Crystal & Symmetry & Case & Method & Remark & E$_{form}$ [eV atom⁻¹] & expt. \\
\hline
Na$_{2}$TaNbO$_{6}$ & C2 & - & PBE & - & -2.56 & - \\
Hf$_{4}$TaNb$_{3}$Re$_{4}$ & P2/m & - & PBEsol & - & -0.30 & - \\
Si$_{7}$GeC$_{3}$Sn$_{3}$ & Cm & - & PET-MAD-S 1.6 (machine-learned potential) & - & 0.51 & - \\
TiMoS$_{4}$ & Cm & sheet, 1L & PBEsol & doubtful: it includes the strain energy of another functional's geometry & -1.05 & - \\
ZrPdTe$_{4}$ & C2/m & - & LAK & doubtful: it includes the strain energy of another functional's geometry & -0.39 & - \\
HgPb3S4 & Pm-3m & - & PBEsol & - & -0.40 & - \\
NiPS$_{3}$ & C2/m & - & PBE+D3(BJ) & not the ground state & -0.34 & - \\
tetragonal perovskite NaTaO$_{3}$ & - & - & PBEsol & - & -2.72 & NaTaO3 (orthorhombic perovskite, Pnma): formation enthalpy = -1378 kJ/mol (powder, 298 K, oxide melt solution calorimetry with thermochemical cycle) \\
Mo3Co3Sn2Si2 & Pm & - & PBEsol & - & -0.12 & - \\
AlIn2Se2S & - & sheet & r2SCAN & - & -0.75 & - \\
AuCuSn$_{2}$ & P312 & - & LDA & doubtful: it includes the strain energy of another functional's geometry & -0.13 & - \\
SnPbSi$_{2}$Ge$_{4}$ & Cm & - & PBE & - & 0.13 & - \\
FeCo$_{4}$ & Immm & - & PET-OMat-S (machine-learned potential) & - & 0.02 & - \\
Ti$_{2}$N$_{2}$O & Cc & - & PBE & - & -1.83 & - \\
2H-TaS2 & P63/mmc & - & rev-vdW-DF2 & - & -1.27 & formation enthalpy = -354 kJ/mol (powder, Kubaschewski's thermochemical tables) \\
Ni$_{2}$GaSb & Pmn2$_{1}$ & - & PBE & doubtful: it includes the strain energy of another functional's geometry & -0.24 & - \\
Hf$_{2}$Ti$_{2}$VN$_{5}$ & Imm2 & - & SevenNet-l3i5 (machine-learned potential) & - & -1.61 & - \\
HgSc3NaSb2As2 & Cmm2 & - & PET-OMat-S (machine-learned potential) & - & -0.41 & - \\
Sc5In3N8 & Cmm2 & - & r2SCAN & doubtful: it includes the strain energy of another functional's geometry & -1.33 & - \\
NbRu2Ti & Fm-3m & - & SevenNet-0 (machine-learned potential) & - & -0.49 & - \\
Hf$_{2}$Ta$_{3}$C$_{5}$ & R$\bar{3}$m & - & BLYP & doubtful: it includes the strain energy of another functional's geometry & -0.87 & - \\
BiTaNbGe$_{2}$Sb & Imm2 & - & PBEsol & - & -0.23 & - \\
HfZrSn$_{2}$S$_{8}$ & Pm & sheet, 1L & r²SCAN+D3(BJ) & - & -1.14 & - \\
NaLi7F8 & Fm-3m & - & PBE+D3(BJ) & doubtful: it includes the strain energy of another functional's geometry & -2.95 & - \\